Computed values

| Compound | Space group | Theory | Remark | Result | measured |
|---|---|---|---|---|---|
| Ni2Cu5 | No. 12 | EAM (force field) | - | isotropic shear modulus μ (Hill approximation) 58.18 GPa; Young's modulus (Voigt–Reuss–Hill average) 154.7 GPa; VRH Poisson's ratio 0.330; longitudinal wave speed cL in a polycrystal 5.089 km s⁻¹; speed of sound (shear waves, polycrystal) 2.566 km s⁻¹; elastic Debye temperature θD 377.5 K | - |
| In5PAs4 | No. 8 | GFN1-xTB (tight binding) | - | isotropic shear modulus μ (Hill approximation) 15.79 GPa; Young's modulus (Voigt–Reuss–Hill average) 43.24 GPa; VRH Poisson's ratio 0.370; Vickers hardness predicted by an empirical model 2.384 GPa | - |
| zinc blende gallium(III) arsenide | - | GFN1-xTB (tight binding) | - | isotropic shear modulus μ (Hill approximation) 28.00 GPa; Young's modulus (Voigt–Reuss–Hill average) 72.10 GPa; elastic stiffness c11 83.54 GPa; elastic stiffness c12 43.05 GPa; elastic stiffness c44 34.80 GPa; VRH Poisson's ratio 0.287 | shear modulus = 46.6 GPa, Young's modulus = 119 GPa (single crystal), C11 = 119 GPa (cubic, 298 K), C12 = 53.8 GPa (cubic, single crystal), C44 = 59.9 GPa (zincblende, single crystal, 77 K), Poisson's ratio = 0.24 |
| In5GaSb6 | No. 8 | SevenNet-l3i5+D3(BJ) (machine-learned potential) | - | isotropic shear modulus μ (Hill approximation) 12.30 GPa; Young's modulus (Voigt–Reuss–Hill average) 33.47 GPa; highest Γ-point phonon frequency of the simulation cell 187.3 1/cm; VRH Poisson's ratio 0.360; Vickers hardness predicted by an empirical model 1.858 GPa; longitudinal wave speed cL in a polycrystal 3.169 km s⁻¹ | - |
| MgTaVO6 | No. 38 | PBEsol | - | isotropic shear modulus μ (Hill approximation) 19.57 GPa; Young's modulus (Voigt–Reuss–Hill average) 53.17 GPa; highest Γ-point phonon frequency of the simulation cell 989.0 1/cm; enthalpy of mixing ΔH_mix from the Amm2 end members MgV2O6 and MgTa2O6 11.11 meV/atom; VRH Poisson's ratio 0.358; longitudinal wave speed cL in a polycrystal 4.622 km s⁻¹ | - |
| luzonite-type InGa3N4 | - | PET-MAD-S 1.6 (machine-learned potential) | - | isotropic shear modulus μ (Hill approximation) 92.07 GPa; Young's modulus (Voigt–Reuss–Hill average) 235.0 GPa; enthalpy of mixing ΔH_mix from the F-43m end members GaN and InN 44.93 meV/atom; VRH Poisson's ratio 0.276; Vickers hardness predicted by an empirical model 13.90 GPa; longitudinal wave speed cL in a polycrystal 6.827 km s⁻¹ | - |
| In6As3SbP2 | No. 157 | PBEsol | doubtful | isotropic shear modulus μ (Hill approximation) 23.20 GPa; Young's modulus (Voigt–Reuss–Hill average) 61.14 GPa; VRH Poisson's ratio 0.318; Vickers hardness predicted by an empirical model 3.503 GPa; longitudinal wave speed cL in a polycrystal 4.013 km s⁻¹; speed of sound (shear waves, polycrystal) 2.074 km s⁻¹ | - |
| In4SbAsP2 | No. 111 | PET-OMAD-S (machine-learned potential) | - | isotropic shear modulus μ (Hill approximation) 25.58 GPa; Young's modulus (Voigt–Reuss–Hill average) 66.29 GPa; highest Γ-point phonon frequency of the simulation cell 291.0 1/cm; enthalpy of mixing ΔH_mix from the P-43m end members In4AsP3 and In4Sb3As 24.89 meV/atom; VRH Poisson's ratio 0.296; Vickers hardness predicted by an empirical model 3.862 GPa | - |
| MoSiC2 | No. 186 | PET-MAD-S 1.6 (machine-learned potential) | - | isotropic shear modulus μ (Hill approximation) 100.9 GPa; Young's modulus (Voigt–Reuss–Hill average) 261.6 GPa; elastic stiffness c11 366.1 GPa; elastic stiffness c12 133.6 GPa; elastic stiffness c13 122.5 GPa; elastic stiffness c33 434.6 GPa | - |
| Al3Ni | No. 221 | MACE-MPA-0 (machine-learned potential) | - | isotropic shear modulus μ (Hill approximation) 33.66 GPa; Young's modulus (Voigt–Reuss–Hill average) 92.14 GPa; enthalpy of mixing ΔH_mix with respect to pure Fm-3m nickel and Fm-3m aluminum -221.8 meV/atom; VRH Poisson's ratio 0.369; longitudinal wave speed cL in a polycrystal 6.202 km s⁻¹; speed of sound (shear waves, polycrystal) 2.829 km s⁻¹ | Al3Ni (Pnma): Young's modulus = 143 GPa |
| CuAu-type InGaP2 | - | PBE+D4 | - | isotropic shear modulus μ (Hill approximation) 40.04 GPa; Young's modulus (Voigt–Reuss–Hill average) 101.8 GPa; enthalpy of mixing ΔH_mix from the F-43m end members InP and GaP 28.12 meV/atom; VRH Poisson's ratio 0.272; longitudinal wave speed cL in a polycrystal 5.321 km s⁻¹; speed of sound (shear waves, polycrystal) 2.979 km s⁻¹ | - |
| In2Ga2Sb3P | No. 160 | SevenNet-l3i5 (machine-learned potential) | - | isotropic shear modulus μ (Hill approximation) 18.22 GPa; Young's modulus (Voigt–Reuss–Hill average) 46.82 GPa; elastic stiffness c11 61.09 GPa; elastic stiffness c12 22.71 GPa; elastic stiffness c13 21.76 GPa; elastic stiffness c33 72.20 GPa | - |
| NaAgN2O4 | No. 8 | PBE | - | isotropic shear modulus μ (Hill approximation) 6.97 GPa; Young's modulus (Voigt–Reuss–Hill average) 17.90 GPa; VRH Poisson's ratio 0.284 | - |
| TaNbP2 | Pmm2 | SevenNet-0 (machine-learned potential) | - | isotropic shear modulus μ (Hill approximation) 70.38 GPa; Young's modulus (Voigt–Reuss–Hill average) 188.3 GPa; VRH Poisson's ratio 0.338; longitudinal wave speed cL in a polycrystal 5.752 km s⁻¹; speed of sound (shear waves, polycrystal) 2.849 km s⁻¹; elastic Debye temperature θD 377.2 K | - |
| Ti2NbCN2 | No. 44 | MACE-MPA-0 (machine-learned potential) | - | isotropic shear modulus μ (Hill approximation) 166.2 GPa; Young's modulus (Voigt–Reuss–Hill average) 414.8 GPa; VRH Poisson's ratio 0.248; longitudinal wave speed cL in a polycrystal 8.883 km s⁻¹; speed of sound (shear waves, polycrystal) 5.141 km s⁻¹; elastic Debye temperature θD 786.8 K | - |
| GaAl3N3P | No. 156 | MACE-MPA-0 (machine-learned potential) | - | isotropic shear modulus μ (Hill approximation) 70.97 GPa; Young's modulus (Voigt–Reuss–Hill average) 182.5 GPa; elastic stiffness c11 229.7 GPa; elastic stiffness c12 89.77 GPa; elastic stiffness c13 91.54 GPa; elastic stiffness c33 275.3 GPa | - |
| RuPtPd4Bi6 | No. 148 | PET-OMat-S (machine-learned potential) | - | isotropic shear modulus μ (Hill approximation) 24.46 GPa; Young's modulus (Voigt–Reuss–Hill average) 67.32 GPa; highest Γ-point phonon frequency of the simulation cell 168.7 1/cm; enthalpy of mixing ΔH_mix from the R-3c end members PtPd2Bi3 and RuPd2Bi3 8.131 meV/atom; VRH Poisson's ratio 0.376; longitudinal wave speed cL in a polycrystal 3.208 km s⁻¹ | - |
| NaLiS | F-43m | PBE | - | isotropic shear modulus μ (Hill approximation) 12.81 GPa; Young's modulus (Voigt–Reuss–Hill average) 34.09 GPa; elastic stiffness c11 64.87 GPa; elastic stiffness c12 18.03 GPa; elastic stiffness c44 8.34 GPa; VRH Poisson's ratio 0.331 | - |
| cadmium(II) oxide (CdO) | No. 216 | PBEsol | doubtful | isotropic shear modulus μ (Hill approximation) 14.07 GPa; Young's modulus (Voigt–Reuss–Hill average) 40.41 GPa; elastic stiffness c11 111.4 GPa; elastic stiffness c12 101.9 GPa; elastic stiffness c44 27.86 GPa; VRH Poisson's ratio 0.436 | - |
| CuNi11Al4 | No. 221 | EAM (force field) | - | isotropic shear modulus μ (Hill approximation) 33.60 GPa; Young's modulus (Voigt–Reuss–Hill average) 91.53 GPa; highest Γ-point phonon frequency of the simulation cell 335.2 1/cm; enthalpy of mixing ΔH_mix from the Fm-3m end members Cu3Al and Ni3Al 4.868 meV/atom | - |
| Zn6Te2SSe3 | C2 | Stillinger-Weber (force field) | - | isotropic shear modulus μ (Hill approximation) 33.03 GPa; Young's modulus (Voigt–Reuss–Hill average) 86.52 GPa; highest Γ-point phonon frequency of the simulation cell 413.8 1/cm; enthalpy of mixing ΔH_mix from the P-4m2 end members Zn2SSe and Zn2TeSe 9.096 meV/atom; VRH Poisson's ratio 0.310; longitudinal wave speed cL in a polycrystal 4.784 km s⁻¹ | - |
| rock salt magnesia | - | PBEsol | - | isotropic shear modulus μ (Hill approximation) 127.6 GPa; Young's modulus (Voigt–Reuss–Hill average) 303.0 GPa; elastic stiffness c11 300.5 GPa; elastic stiffness c12 91.70 GPa; elastic stiffness c44 146.0 GPa; VRH Poisson's ratio 0.187 | shear modulus = 132 GPa (periclase, 298 K, polycrystalline average), Young's modulus = 332 GPa (298 K, Irtran 5), C11 = 286 GPa (periclase, single crystal, 298 K), C12 = 95.36 GPa (single crystal, 298 K), C44 = 160 GPa, Poisson's ratio = 0.182 (rock salt, 298 K, Hill average of single-crystal elastic constants, ultrasonic pulse) |
| Sn3SiO8 | No. 3 | rigid-ion Morse (force field) | - | isotropic shear modulus μ (Hill approximation) 99.27 GPa; Young's modulus (Voigt–Reuss–Hill average) 258.1 GPa; highest Γ-point phonon frequency of the simulation cell 874.8 1/cm; VRH Poisson's ratio 0.300; longitudinal wave speed cL in a polycrystal 7.321 km s⁻¹; speed of sound (shear waves, polycrystal) 3.914 km s⁻¹ | - |
| TaMoS4 | No. 187 | PBE+D3(BJ) | - | isotropic shear modulus μ (Hill approximation) 36.51 GPa; Young's modulus (Voigt–Reuss–Hill average) 91.15 GPa; elastic stiffness c11 212.3 GPa; elastic stiffness c12 61.64 GPa; elastic stiffness c13 8.49 GPa; elastic stiffness c33 66.78 GPa | - |